DFT results

ordered Al0.5In0.5N (P-4m2) / revM06 (remark: doubtful: it includes the strain energy of another functional's geometry) / ΔE_mix vs. F-43m AlN and F-43m InN: 66.11 meV per atom
NaCl-type tin antimonide / TM / average volume per atom: 28 Å³ per atom [measured: volume = 28.79 Å³/atom (diffraction)]
Be5CdTe6 (P31m) / PET-OMat-S (machine-learned potential) / E_form: -0.4 eV atom⁻¹
ZnBAlS4 (I-4) / PBEsol / incompressibility: 65 GPa
alpha-zinc pyrovanadate (C2/c), (001) in-plane biaxial strain of +1% / PBEsol / lowest zone-center optical phonon frequency (negative if imaginary): 74.16 cm-1 / average high-frequency dielectric constant: 4.429 / directionally averaged long-wavelength refractive index: 2.105
Na3VS3Se (R3m) / r2SCAN (remark: without LO-TO splitting) / highest phonon wavenumber at q = 0 (without LO–TO splitting): 487 cm-1
NbW3CN3 (Pmm2) / HSE06 / calculated VBM–CBM gap: 0.0 eV
ordered PdAl1.75In0.25 (P-43m) / LDA / E_form: -0.6 eV atom⁻¹